First-principles data

[MACE-MPA-0 (machine-learned potential)] γ-TiCu (P4/nmm): mean atomic volume = 14.4 Å3/atom [lab value: volume = 14.22 Å³/atom (diffraction)]
[DFT (r2SCAN)] B11 TiAg, ε_[110] = +0.8%, uniaxial: mean atomic volume = 17.2 Å3/atom [lab value: unstrained TiAg (P4/mmm): volume = 17.17 Å³/atom (diffraction)]
[DFT (PBEsol)] barium tin antimonide Ba2SnSb2 (Immm): mean atomic volume = 34.6 Å3/atom
[r²SCAN+rVV10] BaTl2Se2O8 (R-3m): mean atomic volume = 16.5 Å3/atom
[DFT (r2SCAN)] In3Al2Sb3As2 (Cm): mean atomic volume = 29.8 Å3/atom
[DFT (PBEsol)] intermetallic Ba2FeCu3Ga10 (Cm), at 5 GPa: mean atomic volume = 17.0 Å3/atom
[SOGGA] thallium ruthenium chromium oxide TlRuCrO6 (P312) (remark: doubtful): mean atomic volume = 11.6 Å3/atom
[DFT (r2SCAN)] intermetallic NiCu6 (C2/m), ε_[010] = -0.75%, uniaxial: mean atomic volume = 11.2 Å3/atom
[MACE-MPA-0 (machine-learned potential)] intermetallic TiCoIrAl (P4_222): mean atomic volume = 13.6 Å3/atom
[r²SCAN+rVV10] tin titanium platinum selenide SnTiPt2Se8 (P2/m): mean atomic volume = 23.4 Å3/atom
[DFT (PBEsol)] intermetallic Mn3Pt (Pm-3n), moments aligned in the same direction: mean atomic volume = 11.8 Å3/atom [lab value: Mn3Pt (Pm-3m): volume = 14.08 Å³/atom (diffraction)]
[DFT (r2SCAN)] tetragonal BaWO4, (100) biaxial strain, ε = -1%: mean atomic volume = 16.7 Å3/atom
[PBE0-1/3] K9NTe3 (Pm-3m): mean atomic volume = 36.8 Å3/atom
[DFT (PBEsol)] intermetallic Ba2Zn3 (R-3m): mean atomic volume = 31.4 Å3/atom
[vdW-DF3-opt2] intermetallic Ta5Mo2 (C2/m): mean atomic volume = 17.1 Å3/atom
[DFT (PBEsol)] lanthanum iron oxide LaFe7O12 (Im-3): mean atomic volume = 9.2 Å3/atom